DFT results

Crystal	Space group	Case	Functional	Remark	Result	expt.
B2 MgAg	No. 221	-	PBEsol	-	highest zone-center phonon frequency of the computed cell 248.0 cm^-1; ν_VRH 0.312; polycrystalline longitudinal elastic wave velocity vl 4.315 km s⁻¹; polycrystalline shear wave velocity 2.256 km s⁻¹; θD^el 288.6 K	-
rock-salt LiCl	-	at 7.5 GPa	PET-OMAD-S (machine-learned potential)	without LO-TO splitting	maximum zone-center phonon frequency (no LO-TO splitting) 290 cm^-1	LiCl (Fm-3m): highest zone-centre phonon 201 cm⁻¹ (film, far-infrared transmission)
Ruddlesden-Popper Sr2TiO4	No. 139	-1.5% uniaxial strain along [001]	PBEsol	-	strain energy 2.168 meV atom⁻¹; applied uniaxial stress (σ > 0 for tension) -3.312 GPa	-
ScAl2N3	No. 119	-	LDA	-	K0 188 GPa	-
xenotime-type LaPO4	-	-	HSE06	-	calculated electronic band gap 7.5 eV	LaPO4 (P21/c): optical gap 8.0 eV (host exciton creation energy near 10 K)
TaVMoP3	No. 174	-	PBEsol	doubtful	electron-phonon mass enhancement parameter λ 0.220	-
Pt2Si	I4/mmm	-3% biaxial strain in the (001) plane	PBEsol	-	strain along the (001) plane normal 3.834 %	-
rock-salt HfC	-	+1.5% shear strain between [001] and [110]	PW91	-	near-Fermi-level density of states (DOS, window half-width ≈ 0.2 eV) 0.142 states/eV per atom	-
ZnO	-	-	RPBE	-	V/N 13 A^3/atom	volume 11.80 Å³/atom (diffraction)
SnSi5	I-4m2	+1.5% biaxial strain in the (001) plane	PBEsol	doubtful: the gap is so narrow that the bands may be crossed or inverted	calculated minimum direct energy gap 0.157 eV	-
WMoN	No. 109	-	r2SCAN	-	E_form -0.2 eV/atom	-
δ′-NbN	P63/mmc	+2% biaxial strain in the (0001) plane, other dimensions held	r2SCAN	-	softest optical mode frequency at q = 0 (negative if unstable) 151.5 cm^-1; phonon resistivity ρph perpendicular to c at T = 300 K 22.35 μΩ·cm; phonon-limited resistivity along the c axis at 300 K 17.61 μΩ·cm; electron-phonon mass enhancement parameter λ 0.210; mean free path le of conduction electrons at 300 K 13.03 nm	unstrained NbN (Fm-3m): electron–phonon coupling constant 0.906 (by McMillan's formula); unstrained NbN (phase not stated): resistivity 78 μΩ cm